Within HSE06, molybdenum diphosphide (Fd-3m) is found to have a density of states within about 0.2 eV of the Fermi level of 0.539 states/eV per atom, an elastic constant C11 of 55.14 GPa, an elastic constant C12 of 51.57 GPa and an elastic constant C44 of -5.54 GPa.

scheelite-type BaWO4 (I41/a) (at 1.5 GPa) was studied in HSE06+BSE, where its binding energy of the lowest direct exciton equals 1.976 eV, its energy of the lowest bright exciton equals 4.732 eV and its refractive index at 589 nm with excitons equals 1.951. As measured, BaWO4 (I41/a) at ambient pressure has a refractive index of 1.84.

Within HISS, Au2AgZn (P4/mmm) (at 9 GPa) is found to have a volume of 16 Å³ per atom.

Within AM05, Ni3InSi2 (P6/mmm) is found to have an energy of formation of -0.5 eV per atom.

Sr2Mg2Pt2Si3Ge (C2) was studied in PET-MAD-S 1.6 (machine-learned potential), where its shear modulus (Hill average) equals 47.10 GPa, its Young's modulus (Hill average) equals 117.4 GPa, its Poisson's ratio (Hill average) equals 0.246, its longitudinal speed of sound in a polycrystal equals 4.636 km/s, its transverse speed of sound in a polycrystal equals 2.691 km/s and its elastic Debye temperature equals 329.3 K.

Within PET-OMat-S (machine-learned potential), CaMn2P2 (P21/m) is found to have a lowest optical phonon at the zone centre (negative if imaginary) of 116.3 cm⁻¹.

Within r²SCAN, ZrRh2Ga (I4/mmm) is found to have a resistivity at 300 K of 18 μΩ cm.

Within r2SCAN+rVV10, SnGe (C2/m) is found to have a volume of 28 Å³ per atom.

Within GGA-PBEsol, Mg2ZnN2 (C2/m) (remark: without LO-TO splitting) is found to have a top optical phonon of 667 cm⁻¹.

Within HSE06+D3(BJ), GaSe (P63/mmc) is found to have a calculated band gap of 0.0 eV. Experiment gives GaSe (layered) a band gap of 2.05 eV (300 K, direct).

Al4C2SSe (I-4) was studied in r²SCAN, where its volume equals 16 Å³ per atom.

Within PET-OMAD-S (machine-learned potential), Hf2NbSi (P4/mmm) is found to have a lowest optical phonon at the zone centre (negative if imaginary) of 92.20 cm⁻¹.